First-principles data

Q: What does r2SCAN+D3(BJ) give for TiSn2Se6 (space group C2/m)?
A: The lowest q = 0 optical phonon frequency ν_opt (minus sign if imaginary) is -108.6 1/cm.

Task: estimate the vdW-DF-C09 result for GeHfO3 (space group R3m).
Answer: directionally averaged hole effective mass (harmonic mean) 1.454 mₑ

Q: What does AK13 give for Ba2NiN2 (space group Fmmm)?
A: The largest atomic spin magnetic moment is 1.038 μ_B.

Q: What does optPBE-vdW give for Mo2IrRh (space group I4/mmm)?
A: The enthalpy of formation is -0.26 eV atom⁻¹.

Q: What does HISS give for La4Cu3Ge (space group Pmm2) (under biaxial strain of +2.4% in the (001) plane)?
A: The average DOS within approximately ±0.2 eV of the Fermi level is 0.843 states/eV per atom.

Task: estimate the GW (G0W0@PBE) result for VCo3 (space group Pm-3m).
Answer: theoretical energy band gap 0.00 eV

Q: What does LDA give for PtAl3 (space group Pm-3m)?
A: The average volume per atom is 14.6 Å3/atom.

Q: What does r2SCAN give for GeTe2 (space group P-3m1)?
A: The average DOS within approximately ±0.2 eV of the Fermi level is 0.536 states/eV per atom and the average electron speed at the Fermi level is 10.67 10⁵ m/s.

Q: What does r2SCAN+rVV10 give for LaNiAuGa (space group R3m)?
A: The theoretical energy band gap is 0.00 eV.

Q: What does PET-OMat-S (machine-learned potential) give for Ni7Ge (space group Fm-3m) (+3.6% biaxial strain in the (001) plane, other dimensions held)?
A: The strain energy Es is 33.04 meV/atom and the avg. in-plane stress (+ = tension) is 12.18 GPa.

Task: estimate the HSE06 result for NiZnSi (space group P4_2/mmc).
Answer: enthalpy of formation -0.15 eV atom⁻¹

Task: estimate the r2SCAN result for Mo2CuRuNi2Ga2 (space group C222).
Answer: theoretical energy band gap 0.00 eV

Task: estimate the PBEsol result for BaCdGa (space group P6_3/mmc).
Answer: average volume per atom 29.0 Å3/atom

Q: What does r2SCAN give for AuZn2Ga (space group P4/mmm)?
A: The enthalpy of formation is -0.10 eV atom⁻¹.

Task: estimate the r2SCAN result for FrLuSe2 (space group R-3m).
Answer: theoretical min. direct gap 2.413 eV

Q: What does PBEsol give for Fe (space group Fm-3m) (remark: doubtful)?
A: The average volume per atom is 9.9 Å3/atom.
In the lab, Fe (Fm-3m) shows a volume of 11.58 Å³/atom (diffraction).

Q: What does OFR2 give for Pd2CuIn (space group P4/mmm)?
A: The enthalpy of formation is -0.40 eV atom⁻¹.

Q: What does PBEsol give for CdGeAsSb (space group Cc) (under biaxial strain of +1% in the (100) plane)?
A: The average volume per atom is 28.2 Å3/atom.

Task: estimate the LDA result for chalcopyrite CuInTe2 (remark: doubtful: the gap is so narrow that the bands may be crossed or inverted).
Answer: theoretical min. direct gap 0.042 eV
As measured, it has a band gap of 0.96 eV (chalcopyrite, 300 K).

Q: What does PET-OMat-S (machine-learned potential) give for V4NbB4 (space group I4/m) (remark: without LO-TO splitting)?
A: The highest phonon wavenumber at q = 0 (without LO–TO splitting) is 645 1/cm.

Task: estimate the PBEsol result for ZrAgCu4 (space group F-43m).
Answer: enthalpy of formation -0.18 eV atom⁻¹

Q: What does HSE06 give for SrMgAg5 (space group I-4m2)?
A: The enthalpy of formation is -0.20 eV atom⁻¹.

Task: estimate the HISS result for Ga5P4As (space group R3m).
Answer: theoretical energy band gap 2.26 eV
Experimentally, GaP0.8As0.2 (alloy, F-43m) has a band gap of 2.06 eV (polycrystal, indirect, photovoltaic and luminescence).

Q: What does PBEsol give for CoPt3 (space group Pm-3m) (+1.2% shear strain between [110] and [001])?
A: The lowest q = 0 optical phonon frequency ν_opt (minus sign if imaginary) is 118.4 1/cm.